* Mg2GaPN4 (Pmn21): Boltzmann equation in the hybrid HSE06 wave-like tunneling fraction of κ_L at 300 K from the Boltzmann transport equation with HSE06 0.48 %, highest-to-lowest directional ratio of lattice thermal conductivity κ_l at 300 K obtained by solving the BTE with HSE06 1.52, lattice contribution to the thermal conductivity at 300 K, minimized over direction (Boltzmann equation, HSE06 hybrid functional) 33.27 W/m-K, mode-averaged phonon linewidth normalized by frequency at 300 K with the HSE06 hybrid functional 0.6 %, Tr(κ_ph)/3 at 300 K at the HSE06 level 43.48 W/m-K
* In3GaP4 (P-43m): r²SCAN calculated VBM–CBM gap 1.21 eV; vs experimental value: In0.75Ga0.25P (P63mc): band gap 1.6 eV (nanostructure, 10 K, photoluminescence assigned to band-to-band emission)
* half-Heusler titanium nickel tin (F-43m): HSE06 minimum vertical separation between the two lowest conduction bands near the CBM (HSE06, up to 5 eV) 0.98 eV
* MnNi3Ge2 (P21/m), double counting: fixed, bands: r2scan, kelvin: 600: r2SCAN+DMFT at 600 K with a fixed double counting, paramagnetic, with an assumed rate for phonons DMFT resistivity at 600 K 147 μΩ·cm, DFT+DMFT thermopower S(600 K) 0.9 μV K⁻¹